{"formula": "Zr4WMn5", "sg": "P4/mmm", "case": "cell parameters taken from Ti4WMn5", "xc": "PBEsol+DMFT", "computed band gap [eV]": 0.00}
{"formula": "SrCuO6I", "sg": "P-31c", "xc": "DFT (LDA)", "remark": "doubtful: it includes the strain energy of another functional's geometry", "heat of formation [eV/atom]": -1.19}
{"formula": "In2GaTe2S", "sg": "P4mm", "xc": "r2SCAN+D3(BJ)", "heat of formation [eV/atom]": -0.19}
{"formula": "TiSnNbS6", "sg": "P-31c", "xc": "DFT-HSE06", "computed band gap [eV]": 0.00}
{"formula": "Ca4MgCdP2As2", "sg": "Cm", "case": "+1% biaxial strain in the (001) plane, other dimensions held", "xc": "DFT-r2SCAN", "CBM effective mass [mₑ]": 0.39}
{"formula": "Ba2LaSbO6", "sg": "Fm-3m", "case": "cell parameters taken from Ba2DySbO6", "xc": "PBEsol+SOC", "hole effective mass (harmonic mean over directions) [mₑ]": 1.157}
{"formula": "Sn7S2Se2Te3", "sg": "R-3m", "case": "(0001) biaxial strain, ε = -1.2%", "xc": "DFT-r2SCAN", "unit-cell edge length a [Å]": 4.276, "unit-cell parameter c [Å]": 74.62, "mass per unit volume [g/cm3]": 6.054, "mean nearest-neighbour distance [Å]": 3.008, "shortest bond length from S to its first coordination sphere [Å]": 2.930, "distance from sulfur to the furthest atom in its first coordination sphere [Å]": 2.935}
{"formula": "Sc4PdPt3", "sg": "R-3m", "xc": "DFT-r2SCAN", "mass per unit volume [g/cm3]": 10.16, "mean nearest-neighbour distance [Å]": 2.838, "unit-cell edge length a [Å]": 4.652, "unit-cell parameter c [Å]": 22.81, "mean distance between the Pt site and its first-shell neighbors [Å]": 2.995}
{"formula": "MgBeSi2P4", "sg": "I-4", "xc": "DFT-r2SCAN", "C13 [GPa]": 66.59, "C33 [GPa]": 138.0, "C44 [GPa]": 67.58, "Voigt-Reuss-Hill Poisson ratio ν_VRH": 0.255, "speed of sound (longitudinal, polycrystalline) [km s⁻¹]": 8.183, "transverse acoustic velocity v_T in polycrystalline form [km s⁻¹]": 4.694}
{"formula": "nitrogen (N)", "sg": "C2/m", "case": "pressure: 1 GPa", "xc": "HSE06+D3", "remark": "doubtful", "hole effective mass (harmonic mean over directions) [mₑ]": 4.374}
{"formula": "carbon dioxide-III", "sg": "Cmce", "xc": "r2SCAN+D3(BJ)-ATM", "mean atomic volume [Å³ per atom]": 14.0, "experiment": "CO2 (Pa-3): volume 14.82 Å³/atom (150 K, diffraction)"}
{"formula": "Ta2Ru4CoNi", "sg": "P4/mmm", "xc": "DFT-PBEsol", "heat of formation [eV/atom]": -0.23}
{"formula": "Zr2Ta2NbFe", "sg": "C2/m", "xc": "DFT-r2SCAN", "spectral reflectance at 589 nm [%]": 65.30, "n(589 nm)": 3.751, "extinction coefficient k at 589 nm": 4.545, "n(193 nm)": 1.409, "extinction coefficient k at 193 nm": 2.513}
{"formula": "Co8TiMn3Ga4", "sg": "Pm-3m", "xc": "DFT-PBEsol", "C44 [GPa]": 151.4, "max. atomic spin moment m_s [Bohr magnetons]": 2.771, "Voigt-Reuss-Hill Poisson ratio ν_VRH": 0.320, "speed of sound (longitudinal, polycrystalline) [km s⁻¹]": 6.142, "transverse acoustic velocity v_T in polycrystalline form [km s⁻¹]": 3.163, "Debye temperature from elastic wave velocities [K]": 469.0}
{"formula": "stannite-type Cu2HgGeS4", "case": "+1% uniaxial strain parallel to [100]", "xc": "DFT-PBEsol", "mean atomic volume [Å³ per atom]": 19.5, "experiment": "unstrained Cu2HgGeS4 (I-42m): volume 19.84 Å³/atom (diffraction)"}
{"formula": "cadmium germanium phosphide (CdGeP2)", "sg": "Cm", "xc": "DFT-PBEsol", "density of states N(E) averaged over approximately E_F ± 0.4 eV [states/eV per atom]": 0.259, "relative energy vs. I-42d ordering [meV atom⁻¹]": 144.1}